First-principles data

GGA-PBEsol predicts that a (1 0 1)-oriented surface of HfSi (hafnium monosilicide) [Cmcm, no. 63] has a surface energy of 1.80 J m-2.

DD-r2SCANH with spin-orbit coupling predicts that WSb2O6 [P2_1/c, no. 14] has a DD-r2SCANH minimum direct gap minus fundamental gap of 0.04 eV.

r²SCAN gives Sc10V10C19 [R-3m, no. 166] a magnetic moment of 0.00 μ_B/atom.

HSE gives 2H-MoTe2 [P63/mmc] a computed minimum direct band gap of 1.41 eV. In experiments on it, the smallest direct gap is 1.06 eV (roughly, as the A exciton's energy, at an unstated temperature, by spectroscopic ellipsometry, on exfoliated multilayer flakes).

r2SCAN+rVV10 predicts that RaO2 [I4/mmm] has a computed minimum direct band gap of 2.93 eV.

r²SCAN predicts that Si3As2H6 [I-43m, no. 217] has a formation energy of -0.02 eV atom⁻¹.

HSE predicts that Li2Sr3Sc2O5Te2 [I4/mmm, no. 139] has a computed minimum direct band gap of 3.54 eV and a computed energy gap including spin-orbit interaction of 2.95 eV.

r²SCAN gives NaCaLa4Pt6As6 [C2] a magnetic moment of 0.00 μ_B/atom.

r²SCAN gives the (2 0 -1) Ru2Ir2Si3P surface [P2_1/c, no. 14] a surface energy of 1.85 J m-2.

r²SCAN predicts that Sc6Ti20WC26 [R-3m] has a calculated density of 4.99 g/cm³, an energy above the lowest-energy combination of other phases of 57 meV per atom, a crystal binding energy relative to isolated atoms of 6.94 eV atom⁻¹ and a density of states at the Fermi level of 0.20 per eV per atom.

r2SCAN+rVV10 predicts that CsNi27Ge9Te18 [R3m, no. 160] has a K_0 of 24 GPa.

r²SCAN gives Sr2Ce4HfN8 [I4/mmm, no. 139] a formation energy of -1.31 eV atom⁻¹.

r²SCAN predicts that PbHfS3 [Pnma, no. 62] has an average volume per atom of 24.3 A^3/atom. Measurements on it find a volume of 23.40 Å³/atom (diffraction).

r²SCAN gives a neutral vacancy on the nitrogen sublattice in AlSi3N [Cc, no. 9] (nitrogen-rich environment) a defect formation energy of 3.11 eV.

HSE gives Li4CdGe2TeSe6 [Cc, no. 9] a computed bandgap of 2.69 eV.

r²SCAN gives Zr3Ga2 [P4/mbm, no. 127] a magnetic moment of 0.00 μ_B/atom.